DFT results

According to SevenNet-0 (machine-learned potential), IrCoLiSi (space group #216) (1/1 superlattice) has a shear modulus (Hill average) of 57.51 GPa, a Young's modulus (Hill average) of 156.4 GPa, a highest zone-centre vibration of the computed cell of 444.5 cm⁻¹, a Poisson's ratio (Hill average) of 0.359, a longitudinal speed of sound in a polycrystal of 5.050 km/s and a transverse speed of sound in a polycrystal of 2.365 km/s.
At the hybrid DFT (HSE06) level, Ca2Mg2TaNbN6 (space group P1) (2 + 2 superlattice) shows a volume of 14 Å³/atom.
According to PET-OMat-S (machine-learned potential), NbPtSi (space group Pnma) has a volume of 15 Å³/atom. In the lab, NbPtSi (Pnma) shows a volume of 15.00 Å³/atom (diffraction).
According to DFT (r2SCAN), Pd$_2$Pt$_2$SiGe (space group #129) (2/2 superlattice) has a volume of 16 Å³/atom.
At the DFT (PBEsol) level, Zr$_6$Si$_2$BC (space group #12) (1/1 superlattice) shows a calculated band gap of 0.0 eV.
At the DFT (PBEsol) level, MgAsP (space group C222) (2 + 2 superlattice) shows a mean electron mass of 0.16 m_e.
At the DFT (PBEsol) level, Sc4BC (space group Imma) (1 + 1 superlattice) shows a volume of 18 Å³/atom.
At the PET-OMAD-S (machine-learned potential) level, Ga$_2$ZnSe$_4$ (space group #111) shows an energy of formation of -0.6 eV/atom.
According to DFT (LDA), NbTaY$_2$O$_8$ (space group #82) (1/1 superlattice) (remark: doubtful: it includes the strain energy of another functional's geometry) has an energy of formation of -3.7 eV/atom.
According to DFT (r2SCAN), ordered Al$_{0.5}$Ga$_{0.5}$N (space group #156) (3/3 superlattice) has a transverse speed of sound in a polycrystal of 5.079 km/s and an elastic Debye temperature of 757.0 K.
According to DFT (PBEsol), Fe4MnCoPt2 (space group P-6m2) (1 + 1 superlattice) (remark: doubtful) has a density of states within about 0.4 eV of the Fermi level of 1.151 states/eV per atom, a spin polarisation near the Fermi level of -34.44 % and a largest spin moment on one atom of 2.706 μB.
At the PET-OMat-S (machine-learned potential) level, TaNbMo2C2 (space group P3m1) shows a shear modulus (Hill average) of 109.4 GPa, a Young's modulus (Hill average) of 285.1 GPa, an elastic constant C11 of 423.4 GPa, an elastic constant C12 of 126.7 GPa, an elastic constant C13 of 165.2 GPa and an elastic constant C33 of 407.0 GPa.